monoclinic PdPtSe₄(010) in #14, 11.6 Å thick layer by LDA → work function 5.23 eV
orthorhombic platinum silicide(010), 7.2 Å thick layer by r²SCAN → work function 4.94 eV; vs measured: PtSi (Pnma): work function 5.4 eV (approximate mid-value of reported values)
4H-gold(0001) in #194, 4.8 Å thick layer by RPBE → work function 5.21 eV; vs measured: Au (Fm-3m): work function 5.1 eV (photoelectric)
rock-salt ZrN in Fm-3m, (110) surface, 19.3 Å film by GGA-PBEsol → work function 2.86 eV; vs measured: ZrN (Fm-3m): work function 3.9 eV
trigonal Ni₂CoSi₆(101̄0) in #164, 13.2 Å thick layer by r²SCAN → work function 4.87 eV
germanium telluride, (101̄0) slab, around 7 angstroms thick, outermost tellurium swapped out for sulfur by HSEsol (remark: doubtful: the step to a band edge, which was taken from another method's bands, may not hold here) → work function 4.98 eV
tantalum carbide, (112̄0) slab, film thickness ~11 Å by GGA-PBE → work function 3.69 eV
monoclinic NiFe₄(100) in #12, 5.7 Å thick layer by GGA-PBEsol → work function 4.21 eV
orthorhombic Ag₂La(110) in #74, 10.0 Å thick layer by GGA-PBEsol → work function 3.35 eV
Fe4Co in C2/m, (100) surface, 10.5 Å film by GGA-PBEsol (remark: doubtful) → work function 4.69 eV
orthorhombic CoVSi(010) in #62, 7.0 Å thick layer by LDA → work function 4.98 eV
Ga₈ZnPt, (010) slab, ≈12-Å-thick layer, indices in the ordered crystal's lattice basis by PW91 → work function 4.06 eV
cubic platinum(001) in #225, 7.8 Å thick layer by GGA-PBEsol → work function 5.77 eV; vs measured: Pt (Fm-3m): work function 5.65 eV (photoelectric effect and contact potential difference)
orthorhombic MoWNb(010) in #42, 9.0 Å thick layer by GGA-PBE → work function 4.71 eV
WC-type vanadium nitride(112̄0), 6.8 Å thick layer by WC → work function 3.85 eV; vs measured: VN (Fm-3m): work function 2.75 eV (thermionic emission)
rhombohedral SnCSi₆(112̄0) in #160, 11.2 Å thick layer by PBEsol+SOC → work function 4.24 eV
Janus PtSSe in P3m1, sheet, 5 layers by rev-vdW-DF2 (remark: doubtful) → work function 5.84 eV
ordered W₀.₅Mo₀.₅Te₂, free-standing 2D crystal by GGA-PBE → work function 4.44 eV
monoclinic Au₄Pd(001) in #12, 18.0 Å thick layer by revPBE → work function 4.74 eV
PbBi in P21/m, (010) surface, 9.0 Å film by GGA-PBEsol → work function 4.00 eV
WTa, (100) slab, film thickness ~11 Å by r²SCAN → work function 4.00 eV
tetragonal Zr₂HfN₃(001) in #139, 20.6 Å thick layer by GGA-PBEsol → work function 2.26 eV
hexagonal Cd₃Sc(0001) in #194, 7.2 Å thick layer by WC → work function 4.07 eV
monoclinic Cu₃Ni₂(001) in #12, 4.0 Å thick layer by GGA-PBE → work function 4.58 eV
cubic niobium carbide(110) in #216, 3.4 Å thick layer by rev-vdW-DF2 → work function 4.50 eV; vs measured: NbC (Fm-3m): work function 4.02 eV (298 K)
orthorhombic ordered NiGe₀.₅Si₀.₅(010) in #26, 11.5 Å thick layer by LDA → work function 4.47 eV
ZrCoH3 in Cmcm, (100) surface, 3.5 Å film by LDA → work function 4.04 eV
rhombohedral In₂NSb(112̄0) in #160, 7.8 Å thick layer by GGA-PBEsol → work function 4.23 eV
LaAgSb2 in P4/nmm, (100) surface, 6.6 Å film by GGA-PBEsol → work function 4.13 eV
cubic iron(001) in #225, 8.5 Å thick layer by r2SCAN+rVV10 (remark: doubtful) → work function 5.03 eV; vs measured: Fe (Im-3m): work function 4.4 eV ((001) face, approximate value)
monoclinic Hf₂CN(010) in #12, 4.9 Å thick layer by rev-vdW-DF2 → work function 3.80 eV
rhombohedral ordered Hf₀.₂Zr₀.₈Se₂(0001) in #166, 15.0 Å thick layer by r2SCAN+SOC → work function 4.88 eV